Computed values

TiNb3C4 in Cmmm, orthorhombic was studied in DFT (r2SCAN), where its bulk modulus equals 300 GPa.
The (001) surface of NiMn4O5 in I4/m (slab: large) was studied in learned potential, on a structure that it relaxed and DFT didn't, where its MLIP adsorption energy of CO at the MLIP-relaxed geometry, without DFT relaxation equals -0.49 eV.
Ti12Co14Al33 in P4/mmm, tetragonal was studied in DFT (r2SCAN), where its ΔEf equals -0.50 eV/atom.
Within DFT (r2SCAN), a (010)-oriented surface of Na3TaO4 in Pmn21, orthorhombic is found to have an ionization potential (IP) of 5.39 eV.
CaNiSi2O6 in C2/c, monoclinic was studied in r2SCAN+U, where its volume per atom equals 10.9 Å^3/atom. Experiment gives it a volume of 10.89 Å³/atom (diffraction).
Within DFT (r2SCAN), Sc4C2SbHF in R3m, rhombohedral is found to have a ΔEf of -1.32 eV/atom.
Within r2SCAN+U+rVV10, CuP2O6 in C2/c, monoclinic is found to have a calculated min. direct gap of 2.84 eV.
Rb7Al6Si6 in Fmmm, orthorhombic was studied in DFT (PBEsol), where its volume per atom equals 40.2 Å^3/atom.
A (011)-oriented surface of AgReTe4 in P21/c, monoclinic was studied in r2SCAN+rVV10, where its surface energy equals 0.78 J/m2.
Within r2SCAN+rVV10, CsAgTe in Pmma (no spin) is found to have a ΔEf of -0.73 eV/atom.
Within hybrid DFT (HSE06), monoclinic Cu2GeS3 in Cc, monoclinic is found to have a calculated min. direct gap of 1.20 eV and a calculated band-gap energy (incl. SOC) of 1.19 eV. When it is measured, the band gap is 1.65 eV (powder, 295 K, quantum-efficiency edge) and the band gap is 1.59 eV (exciton photoluminescence).
Within r2SCAN+rVV10, CuMgInTe3 in Cm, monoclinic is found to have a bulk modulus of 46 GPa.